DFT results

r²SCAN+rVV10 run on GaCu2Y3 in Cmcm, (010)-oriented surface finished: work function φ = 3.17 eV
r²SCAN run on Sn8Ge15VO48 in P1 finished: calculated density = 4.94 g cm⁻³, E_compound − E_competing phases = 83 meV/atom, atomisation energy per atom = 4.92 eV per atom
r²SCAN+rVV10 run on Ge2Te2Se in Fdd2, (110)-oriented surface finished: semilocal IP = 5.52 eV, electron affinity at the semilocal level = 3.95 eV
r²SCAN run on Bi2Rh3La2 in I213 finished: magnetic moment per atom = 0.00 Bohr magnetons per atom
r²SCAN run on Ru6VSc5 in Cmmm, (001)-oriented surface finished: surface energy = 2.19 J m⁻²
r²SCAN run on Al20ScGd11O48 in F222 finished: average volume per atom = 11.0 Å³/atom
GGA-PBEsol run on Th5AsSe4 in Immm, (011)-oriented surface finished: work function φ = 3.16 eV
r²SCAN+rVV10 run on ZnY4Te3 in Cmmm finished: average volume per atom = 28.2 Å³/atom
r²SCAN, against HSE06's band edges run on CuAu-ordered GaInP2 in P-4m2, Ti substitutional on In (Ti_In) finished: donor ionization energy = 1.04 eV, acceptor ionization energy ΔEA from the valence band edge = 1.57 eV, deepest defect level measured from the nearest band edge = 0.71 eV
r²SCAN+rVV10 run on Al5CuO8 in F-43m finished: magnetic moment per atom = 0.00 Bohr magnetons per atom
r²SCAN+rVV10 run on CuNb4Si in P4/mcc finished: formation energy from the elements = -0.29 eV per atom
the study of doping limits (r²SCAN, against HSE06's band edges) run on HfZn2O4 in P4122 finished: p-type doping limit above the VBM = 1.85 eV, depth of the n-type pinning level below the bottom of the conduction band = 0.71 eV
r²SCAN run on B2 AlRh finished: formation energy from the elements = -1.17 eV per atom; vs experimental value: formation enthalpy -212.7 kJ/mol (powder, direct synthesis calorimetry)
a search for hops corrected in HSE06 (with a learned potential, which alone relaxed some or all structures) run on α-Ga2O3 in R-3c, ion: Cu, by: interstitial, directions: 1 finished: HSE06 diffusion barrier for interstitial copper along the most favourable path = 1.883 eV
r²SCANh run on Ti15TaO32 in P-4m2 finished: calculated density = 4.28 g cm⁻³, E_compound − E_competing phases = 0 meV/atom
r²SCAN run on ReCr4 in I4/m, (121)-oriented surface finished: work function φ = 4.92 eV